DFT results

Q: What does DFT-r2SCAN give for Co4RhPt3 in P4/mmm?
A: The atomic volume is 13.2 Å³/atom.

Task: estimate the r2SCAN+rVV10 result for Bi2 Ni1 S5 in P2/m.
Answer: atomic volume 22.2 Å³/atom

Task: estimate the r2SCAN+rVV10 result for GeSb2S4 in R-3m.
Answer: atomic volume 22.9 Å³/atom

Experiment gives FeInO3 (P63/mmc) a volume of 11.67 Å³/atom (296 K, diffraction).
Q: What does DFT-r2SCAN give for FeInO3 in Pna21?
A: The atomic volume is 12.1 Å³/atom.

Q: What does DFT-r2SCAN give for O6 Ru1 Si2 in P21?
A: The atomic volume is 11.6 Å³/atom.

Q: What does r2SCAN+rVV10 give for La2 O5 Sb1 in P-1?
A: The atomic volume is 15.8 Å³/atom.

Task: estimate the DFT-r2SCAN result for Mo2 N6 W1 in P-1.
Answer: atomic volume 14.7 Å³/atom

Q: What does r2SCAN+rVV10 give for Cu2 F2 O4 Se1 in Ccce?
A: The atomic volume is 12.4 Å³/atom.

Q: What does r2SCAN+rVV10 give for Be1 Hg1 Se2 in Pca21?
A: The atomic volume is 22.1 Å³/atom.

Q: What does DFT-r2SCAN give for H1 O6 Os3 in Pmn21?
A: The atomic volume is 9.9 Å³/atom.

When CuBr (F-43m) is measured, the volume is 23.03 Å³/atom (diffraction).
Task: estimate the DFT-r2SCAN result for gamma-CuBr in F-43m.
Answer: atomic volume 22.6 Å³/atom

Q: What does r2SCAN+rVV10 give for Cu4 Hf1 O4 in Pcca?
A: The atomic volume is 12.6 Å³/atom.

Q: What does DFT-r2SCAN give for LiScTe2 in R-3m?
A: The atomic volume is 26.2 Å³/atom.

Q: What does DFT-r2SCAN give for Al1 F1 O2 Sr1 in P1?
A: The atomic volume is 14.3 Å³/atom.

Task: estimate the DFT-r2SCAN result for Fe3 Ga4 Ge3 in Im-3m.
Answer: atomic volume 15.3 Å³/atom

Task: estimate the r2SCAN+U result for Fe3 O6 Rh1 in Pna21.
Answer: atomic volume 10.8 Å³/atom